BaCu<sub>2</sub>Ni [R3m, #160] was studied in r²SCAN, where its calculated band gap equals 0.00 eV.

Mg<sub>3</sub>CdB<sub>8</sub> [P6/mmm, #191] was studied in r²SCAN+D4, where its calculated band gap equals 0.00 eV.

tetragonal rutile SnO<sub>2</sub> (+2.4% [001]/[110] shear strain) was studied in HISS, where its calculated band gap equals 4.38 eV. Measurements on unstrained SnO2 (P42/mnm) find a band gap of 3.54 eV.

Within HSE06, RaSrPd<sub>2</sub>O<sub>6</sub> [P3m1, #156] is found to have a calculated band gap of 3.20 eV.

ZrGa<sub>2</sub>Ge [P4/mmm, #123] was studied in HSE06, where its calculated band gap equals 0.00 eV.

Within HSE06, Ni<sub>4</sub>Ag [R-3m, #166] (at the lattice parameters of Pd<sub>4</sub>Ag) is found to have a calculated band gap of 0.00 eV.

Within LDA, Ba<sub>2</sub>Cu<sub>2</sub>Cd<sub>2</sub>S<sub>5</sub> [C2/m, #12] (+2% uniaxial strain parallel to [001]) is found to have a calculated band gap of 0.98 eV. Experimentally, unstrained Ba2Cu2Cd2S5 (C2/m) has a band gap of 2.21 eV (UV-vis diffuse reflectance).

Within DD-RSH-CAM, Na<sub>2</sub>HfCl<sub>4</sub>Br<sub>2</sub> [I4/m, #87] is found to have a calculated band gap of 6.72 eV.

Within HSE06, Sc4PAsSb2 [P2/m] is found to have a calculated band gap of 0.00 eV.

Within HSE12s, GeNb<sub>3</sub>C<sub>3</sub>Sn [Pmm2, #25] (under biaxial strain of +1.5% in the (001) plane, other dimensions fixed) is found to have a calculated band gap of 0.00 eV.

Within HSEsol, Pd2B [Pnnm] (+1% uniaxial strain along [001]) is found to have a calculated band gap of 0.00 eV.

Within r²SCAN0, MgCd4S2Se3 [Imm2] is found to have a calculated band gap of 2.91 eV.

In2Ga2P3Sb [Cmm2] was studied in GGA-PBEsol, where its calculated band gap equals 0.00 eV.

ScAlSi<sub>2</sub>O<sub>7</sub> [C2, #5] (at the lattice parameters of LuAlSi<sub>2</sub>O<sub>7</sub>) was studied in GGA-PBEsol, where its calculated band gap equals 4.36 eV.

Within HSE06, Mn2CoZn [P4mm] (at 10 GPa) is found to have a calculated band gap of 0.00 eV.

Within r²SCAN+rVV10, Hf<sub>2</sub>ZrPt<sub>3</sub>Ni<sub>3</sub>Zn<sub>3</sub> [Imm2, #44] is found to have a calculated band gap of 0.00 eV.

MgCdZnSe<sub>3</sub> [P1, #1] was studied in DD-RSH-CAM, where its calculated band gap equals 3.03 eV.

NaScBi<sub>2</sub>O<sub>6</sub> [R3, #146] ((0001)-plane biaxial strain: -3%) was studied in HSE06, where its calculated band gap equals 2.02 eV.

Within DD-PBE0, In<sub>4</sub>TeSe<sub>2</sub>S [Cm, #8] is found to have a calculated band gap of 1.10 eV.

Within HSE06, ZrSi<sub>2</sub>O<sub>6</sub> [Cm, #8] (at the lattice parameters of ZrTi<sub>2</sub>O<sub>6</sub>) is found to have a calculated band gap of 4.82 eV.

CuAgIn2S4 [I-4] was studied in TASK, where its calculated band gap equals 1.04 eV.

ZnGa<sub>3</sub>Si<sub>4</sub> [Imm2, #44] (at the lattice parameters of ZnGa<sub>3</sub>Al<sub>4</sub>) was studied in HSEsol, where its calculated band gap equals 0.00 eV.

ilmenite-type NiTiO<sub>3</sub> (-1.5% uniaxial strain parallel to [0001]) was studied in B3LYP (remark: not the ground state; doubtful: the step to a band edge, which was taken from another method's bands, may not hold here), where its calculated band gap equals 4.16 eV.

Within HSE06, Ba<sub>4</sub>Zr<sub>3</sub>PbO<sub>12</sub> [Im-3m, #229] (-0.8% uniaxial strain parallel to [111]) is found to have a calculated band gap of 4.02 eV.